compound & symmetry & case & theory & remark & result & lab value \\
\hline
ordered Cd$_{0.5}$Hg$_{0.5}$Cl$_{2}$ & C2/m & - & PBE+D3(BJ) & - & ΔH$_{f}$ -0.9 eV per atom & - \\
Nb2CSi & R-3m & - & DFT-PBEsol & - & ΔH$_{f}$ -0.5 eV per atom & - \\
Ag2ZnC4N4S4 & C2/c & +1.5% uniaxial strain along [100] & DFT-PBEsol & doubtful & reciprocal of the direction-averaged inverse hole effective mass 3.944 m₀ & - \\
C15 ZrFe2 & Fd-3m & - & SevenNet-0 (machine-learned potential) & - & V/N 15 Å3/atom & volume = 14.83 Å³/atom (diffraction) \\
Cs$_{4}$PtPdF$_{12}$ & R$\bar{3}$m & - & DFT-PBE & - & a 6.526 angstrom; lattice parameter c 31.97 angstrom; crystallographic density D$_{x}$ 4.483 g/cc; nearest-neighbor distance averaged over all atoms 2.252 angstrom & - \\
InSn & P3m1 & - & rSCAN & - & average DOS within approximately ±0.2 eV of the Fermi level 0.472 states/eV per atom; average v$_{F}$ 10.12 10⁵ m/s & - \\
Ba$_{4}$PbHf$_{5}$O$_{15}$ & P4/mmm & - & DFT-r2SCAN & - & crystallographic density D$_{x}$ 8.748 g/cc; nearest-neighbor distance averaged over all atoms 2.246 angstrom; a 4.155 angstrom; lattice parameter c 20.77 angstrom; mean distance between the hafnium site and the 6 closest atoms 2.077 angstrom & - \\
ZrTaTi2Si4 & Cmmm & -0.75% biaxial strain in the (001) plane & DFT-PBEsol & - & average DOS within approximately ±0.2 eV of the Fermi level 0.570 states/eV per atom; total energy per atom referenced to zero strain 0.707 meV/atom; direction-averaged in-plane stress σ$_{ip}$ (positive for tension) -0.785 GPa & - \\
Mg4ZnCdO6 & Pm & - & PBE0 & - & computed lowest direct band-gap energy E$_{dir}$ 4.888 eV & - \\
ScZrH$_{4}$ & R$\bar{3}$m & - & DFT-PBE & - & V/N 9 Å3/atom & - \\
Mg3ZnO4 & Cmmm & - & AM05 & - & computed band gap 3.3 eV & - \\
InNbO$_{2}$S$_{2}$ & P2$_{1}$ & +0.8% isotropic strain within the (001) plane & DFT-PBEsol & - & a 5.794 angstrom; b-axis length 5.730 angstrom; lattice parameter c 5.788 angstrom; crystallographic density D$_{x}$ 5.280 g/cc; nearest-neighbor distance averaged over all atoms 2.169 angstrom; smallest first-neighbour distance of sulfur 2.550 angstrom & - \\
GaAl$_{2}$PAs$_{2}$ & P3m1 & uniaxial strain ε = -0.75% along [0001] & DFT-PBE & - & mean lateral strain ε$_{lat}$ 0.145 % & - \\
ordered Hf$_{0.6}$Zr$_{0.4}$O$_{2}$ & I4/mmm & - & MACE-MPA-0 (machine-learned potential) & - & softest optical mode frequency at q = 0 (negative if unstable) 53.83 cm^-1 & - \\
ordered GeS$_{0.5}$Se$_{0.25}$Te$_{0.25}$ & Pm & -1% isotropic strain within the (001) plane & HSE06@PBE & - & computed lowest direct band-gap energy E$_{dir}$ 1.115 eV & - \\
ordered CdSn$_{0.5}$Ge$_{0.5}$O$_{3}$ & R3 & - & DFT-PBEsol & - & V/N 11 Å3/atom & - \\
strontium titanium trioxide (SrTiO$_{3}$) & P4/mbm & +1.6% isotropic strain within the (110) plane & rigid-ion Morse (force field) & - & total energy per atom referenced to zero strain 4.676 meV/atom; direction-averaged in-plane stress σ$_{ip}$ (positive for tension) 3.797 GPa & - \\
CdCu$_{2}$O$_{3}$ & I$\bar{4}$m2 & - & DFT-PBE & - & V/N 13 Å3/atom & - \\
magnesite (magnesium carbonate) & - & - & DFT-PBE & - & softest optical mode frequency at q = 0 (negative if unstable) 202.7 cm^-1; ε$_{∞}$ (isotropic average) 2.740; isotropically averaged refractive index n(λ → ∞) 1.655; refractive index difference n$_{e}$ − n$_{o}$ -0.194 & refractive index = 1.634 (calcite type, geometric mean of ordinary (twice) and extraordinary indices), size of the birefringence = 0.202 (magnesite, single crystal, at 589 nm) \\
NaMgP & P4/nmm & - & DFT-PBEsol & - & V/N 21 Å3/atom & - \\
Fe$_{3}$NiB$_{4}$ & Cm & - & DFT-PBEsol & - & magnetization M 0.2 μB/atom & - \\
Pt$_{5}$IrGe$_{2}$Si & Pm & - & DFT-PBE & - & ΔH$_{f}$ -0.4 eV per atom & - \\
In$_{2}$GaAl$_{3}$N$_{6}$ & P31m & - & DFT-PBE & - & V/N 13 Å3/atom & - \\
gold dioxide (AuO$_{2}$) & P4$_{2}$/mnm & - & DFT-r2SCAN & doubtful: it includes the strain energy of another functional's geometry & ΔH$_{f}$ 0.1 eV per atom & - \\